First-principles data

Calculations on a (001) slab of Al2Ni2Co (thickness ≈ 7 Å, indices referred to the ordered cell, Pt substituted for the outermost Ni) with DFT (PBEsol) yield an average nearest-neighbor distance ⟨dNN⟩ of 2.500 Å, a z_max − z_min of the atomic positions of 6.160 Å and a nearest-neighbour distance from a substitution site to the rest of the slab of 2.545 Å.

Calculations on Ga_Nb in wolframite-type NbScO4 [P2/c, #13] (1-in-4 replacement) with revTPSS yield a calculated largest energy gap near the Fermi level of 2.897 eV and a calculated energy separation between the highest filled and lowest empty states of 0.190 eV. In experiments on undoped NbScO4 (monoclinic wolframite-type, P2/c), the band gap is 4.8 eV (powder, UV-vis diffuse reflectance).

Calculations on tetragonal MgNaSb [P4/nmm, #129] with evGW0@r²SCAN yield a calculated largest energy gap near the Fermi level of 1.763 eV and a calculated energy separation between the highest filled and lowest empty states of 1.763 eV.

With DFT-LDA, we obtain for triclinic Pd2PtGe4 [P-1, #2] a calculated E_gap of 0.00 eV.